Calculated properties

crystal, symmetry, system, lab value, method, remark, magnetic moment [μB/atom]
silver manganese oxide Ag₃MnO₃, P4₂/mnm, -, -, PBE+U, -, 0.55
TlNiPO₄, C2/c, -, -, PBE+U, -, 0.00
Pd-Pt-Ni compound Pd₂PtNi₅, P4/mmm, lattice parameters set to Mn₂PtNi₅ values, -, GGA-PBE, -, 0.53
neodymium ruthenium oxide NdRuO₃, Pm3̄m, -, -, DFT-LDA, -, 0.54
Lu-Ni-Sn compound LuNiSn₄, Cmmm, -, -, GGA-PBE, -, 0.00
Ag2MnAlF7, Ima2, -, -, r2SCAN meta-GGA, -, 0.00
ruthenium mercury carbide Ru₃HgC, Pm3̄m, under uniaxial strain of -2% in the [110] direction, -, GGA-PBEsol, doubtful, 0.00
Co-Ni compound CoNi₃, I4/mmm, under uniaxial strain of +3% in the [001] direction, "unstrained CoNi3 (alloy, Fm-3m): saturation moment per atom 0.9625 μB (magnetic induction)", r2SCAN meta-GGA, -, 0.98
manganese zirconium lead oxide Mn₂ZrPbO₆, R3, lattice parameters set to Mn₂ZrSnO₆ values, -, GGA-PBEsol, -, 0.20
CoF2, P42/mnm, -, -, WC, -, 1.00
thallium chromium manganese chloride Tl₂CrMnCl₆, P4/mmm, under uniaxial strain of -3% in the [100] direction, -, RPBE, -, 0.90
barium manganese oxide BaMn₇O₁₂, Im3̄, -, -, r2SCAN meta-GGA, -, 1.35
silver copper manganese arsenide AgCuMn₂As₂, Pm, under uniaxial strain of -0.75% in the [100] direction, -, GGA-PBE, -, 0.00
Zr-Mn-Sn compound ZrMnSn₂, Pmm2, ferromagnetic (010) planes stacked antiferromagnetically, -, GGA-PBEsol, -, 0.00
TiBiFe2O6, R3, -, -, HSE06 hybrid DFT, -, 0.10
B2 FeCo, Pm3̄m, -, "net moment 2.42 μB/atom (at room temperature, by vibrating sample magnetometry, on an annealed powder)", r2SCAN meta-GGA, -, 2.41
LiMnOF2, C2/c, -, -, PBE+U, -, 0.80
Nd2SbO2, I4/mmm, +2% biaxial strain in the (110) plane, -, GGA-PBE, -, 1.24
rubidium manganese vanadium oxide RbMn₂VO₇, P2/c, -, -, r2SCAN meta-GGA, -, 0.55
CrW₂CN₂, Imm2, -, -, GGA-PBEsol, not the ground state, 0.41
Ti-Co-Ir-Al compound TiCoIrAl, P4mm, -, -, DFT-LDA, -, 0.03
titanium tantalum oxide TiTaO₄, I4̄m2, under uniaxial strain of -2% in the [100] direction, -, GGA-PBE, -, 0.13
LaSb2FeO6, R3, at 7.5 GPa, -, GGA-PBE, -, 0.50
Co10NiCu, P3m1, -, -, DFT-LDA, -, 1.37